First-principles data

Crystal, Space group, Case, experiment, Functional, Remark, Volume [Å^3/atom]
NaLiZrMoO6, R3, -, -, PET-MAD-S 1.6+D3(BJ) (machine-learned potential), -, 11.5
GeSiO4, C2, under 4 GPa pressure, -, rigid-ion Morse (force field), -, 14.4
W6Ti, Fmmm, (001) in-plane biaxial strain of +2.4%, -, GFN1-xTB (tight binding), -, 17.2
rock-salt ZnTe, Fm-3m, -, ZnTe (F-43m): volume = 28.22 Å³/atom (diffraction), LDA, -, 22.5
ZrGe2Si3N8, C2, -, -, PBEsol, -, 11.0
SnCdCa2Cl8, P4mm, under 1.5 GPa pressure, -, LDA, -, 24.5
TiV2NbO8, Pm, +3% uniaxial strain along [001], -, PET-OMat-S (machine-learned potential), doubtful: it relaxed to a cell whose proportions differ from the given one's by over 8%, 18.0
Ir3Gd, R-3m, -, -, PBEsol, -, 17.4
GeSi3, P2_1/m, under 4.5 GPa pressure, -, GFN1-xTB (tight binding), -, 21.5
AlGa2NP2, Imm2, under 10 GPa pressure, -, SevenNet-0 (machine-learned potential), -, 15.7
Bi2LiKO6, R3, -, -, MACE-MPA-0 (machine-learned potential), -, 14.4
breithauptite (nickel antimonide), -, -1% [0001] uniaxial strain, unstrained NiSb (P63/mmc): volume = 17.22 Å³/atom (diffraction), MACE-MPA-0 (machine-learned potential), -, 17.7
PbPd2, P6_3/mmc, -, -, PBE, -, 19.4
aluminum niobate, P-4m2, -, -, PET-MAD-S 1.6 (machine-learned potential), -, 9.9
SnHfS4, P-3m1, +0.8% [11-20] uniaxial strain, -, rev-vdW-DF2, -, 22.6
Tl3AlGa2S3Se3, Cm, -, -, PET-MAD-S 1.6+D3(BJ) (machine-learned potential), -, 25.7
15R-SiC, R3m, -1.5% biaxial strain in the (0001) plane, unstrained SiC (P3m1): volume = 10.33 Å³/atom (diffraction), PBEsol, -, 10.1
2H-aluminum phosphide, -, (0001) in-plane biaxial strain of +2%, -, MACE-MPA-0 (machine-learned potential), -, 21.4
TiSnSSe3, P3m1, -, -, PBE+D3(BJ), -, 22.7
GeSi3C3Sn, P3m1, -, -, rev-vdW-DF2, -, 14.3
Cd3SeTe2, P3m1, -2.4% [0001] uniaxial strain, -, bond-order (force field), -, 31.4
3R-WS2, R3m, -0.75% biaxial strain in the (0001) plane, unstrained WS2 (R3m): volume = 17.74 Å³/atom (diffraction), PBE+D3(BJ), -, 17.2
Sn3CaBa2O9, P-3m1, -, -, rigid-ion Morse (force field), -, 13.7
scandium tantalate, Cmmm, under 15 GPa pressure, -, PBEsol, -, 11.1
NiPtSi2, Pmn2_1, -, -, PBEsol, -, 13.4
ZnMgO2, C2, -0.75% [010] uniaxial strain, -, rigid-ion Morse (force field), -, 11.9
rocksalt lanthanum phosphide, Fm-3m, -, volume = 27.18 Å³/atom (diffraction), PBEsol, -, 26.6
Sn5SSe2Te2, Imm2, -, -, PET-MAD-S 1.6 (machine-learned potential), -, 29.5
cubic SrVO3, Pm-3m, at 12 GPa, SrVO3 (Pm-3m) at ambient pressure: volume = 11.32 Å³/atom (diffraction), r²SCAN, doubtful, 10.8
CoNiSi4, R-3m, +3% biaxial strain in the (10-10) plane, -, PET-MAD-S 1.6 (machine-learned potential), -, 13.2
Ge5Si7, Cm, -0.5% biaxial strain in the (001) plane, -, MACE-MPA-0 (machine-learned potential), -, 21.4
WSO6, I4/mmm, at 7.5 GPa, -, PBEsol, -, 10.6